cubic perovskite calcium titanium trioxide | PBE0 | theoretical E_g (direct) 4.653 eV [experiment: CaTiO3 (orthorhombic perovskite, Pnma): smallest direct gap 3.5 eV (Gamma-Gamma, approximate)]
Bi2Sb2Se3Te3 in No. 8 | HSE06@PBE | theoretical E_g (direct) 0.496 eV
NaLiTaNbO6 in No. 5, -1% [001] uniaxial strain | r2SCAN+rVV10 | theoretical E_g (direct) 4.316 eV
pyrite-type zinc diselenide, -3% [110] uniaxial strain | HSE06@PBE | theoretical E_g (direct) 1.629 eV
Al3AsSb2 in No. 115, +1.5% [001] uniaxial strain | TPSS | theoretical E_g (direct) 0.870 eV
RbThCuS3 in No. 63 | HSE06 | theoretical E_g (direct) 3.039 eV
zinc-blende gallium monophosphide, (001)-plane biaxial strain: -1% | GW (G0W0@PBE) | theoretical E_g (direct) 2.398 eV [experiment: unstrained GaP (F-43m): smallest direct gap 2.9 eV (0 K)]
MgYGaSnN4 in No. 6 | PBE | theoretical E_g (direct) 0.960 eV
Mg4CuGaO6 in No. 10, under 2 GPa | HSE06 | theoretical E_g (direct) 2.302 eV
LaAlO3 (lanthanum aluminium oxide) in No. 74 | PBE0@PBE | theoretical E_g (direct) 6.356 eV [experiment: LaAlO3 (R-3c): band gap 5.6 eV (single crystal, optical measurement)]
InGaN2 in No. 156, -1.5% [11-20] uniaxial strain | GW (G0W0@PBE) | theoretical E_g (direct) 0.824 eV [experiment: In0.5Ga0.5N (alloy, wurtzite, P63mc): band gap 1.75 eV (film, 295 K, optical absorption)]
TiSnS4 in No. 156, under 1.5 GPa | PBE+D3(BJ) | theoretical E_g (direct) 0.473 eV
ferroelectric LiNbO3 in R3c | GW (G0W0@PBE) | theoretical E_g (direct) 5.032 eV [experiment: smallest direct gap 4.3 eV (single crystal, 298 K, direct transition)]
CdGeCl6, freestanding sheet | PBE+D3 | theoretical E_g (direct) 2.558 eV
TiGe in No. 216 | PW91 | theoretical E_g (direct) 0.195 eV
SnSi3 in No. 156 | B3LYP | theoretical E_g (direct) 1.373 eV
rock-salt CaO in Fm-3m, at 12 GPa | GW (G0W0@LDA) | theoretical E_g (direct) 6.524 eV [experiment: CaO (NaCl type, Fm-3m) at ambient pressure: smallest direct gap 6.88 eV (single crystal, 2 K, direct gap at X point)]
Cu2InAlO4 in No. 164 | HSE06 | theoretical E_g (direct) 2.800 eV
AlBN2 in No. 156, (0001)-plane biaxial strain: +1.5% | HSE06@PBE | theoretical E_g (direct) 6.293 eV
Bi2Te3, sheet | WC | theoretical E_g (direct) 1.248 eV
Al2B2N3P in No. 156 | GW (G0W0@PBE) | theoretical E_g (direct) 2.488 eV
KMgSb in No. 129, constrained to the KMgBi lattice | PBE0@PBE | theoretical E_g (direct) 2.413 eV
YScGa4N6 in No. 8, (100)-plane biaxial strain: +1.6% | r2SCAN | theoretical E_g (direct) 3.118 eV
rock-salt strontium monotelluride in No. 225, (001)-plane biaxial strain: +1.5% | GW (G0W0@PBE) | theoretical E_g (direct) 3.702 eV [experiment: unstrained SrTe (Fm-3m): smallest direct gap 3.6 eV (optical spectroscopy)]
LuNbO4 (lutetium orthoniobate) in No. 115 | GW (G0W0@PBE) (remark: doubtful: the step to a band edge, which was taken from another method's bands, may not hold here) | theoretical E_g (direct) 1.669 eV
sinoite (disilicon dinitride oxide), -0.5% [001] uniaxial strain | HSE06@PBE | theoretical E_g (direct) 6.428 eV
Mg2InGa3O8 in R-3m, +0.8% biaxial strain in the (0001) plane | r2SCAN | theoretical E_g (direct) 3.291 eV
baddeleyite-type TiO2 in P21/c | HSE06 | theoretical E_g (direct) 3.873 eV [experiment: TiO2 (anatase, I41/amd): smallest direct gap 3.5 eV]
Na3As-type trirubidium antimonide | r2SCAN | theoretical E_g (direct) 0.617 eV [experiment: Rb3Sb (cubic, Li3Bi type, Fm-3m): band gap 1.0 eV (p-type)]
SnO (tin(II) oxide) in No. 31, under 2 GPa | HSE06 | theoretical E_g (direct) 2.558 eV [experiment: SnO (P4/nmm) at ambient pressure: smallest direct gap 2.5 eV]
CdMgSSe in No. 156, (11-20)-plane biaxial strain: +1.5% | B3LYP | theoretical E_g (direct) 2.447 eV
GaAlN2 in No. 123, -1% [001] uniaxial strain | MS2 | theoretical E_g (direct) 2.128 eV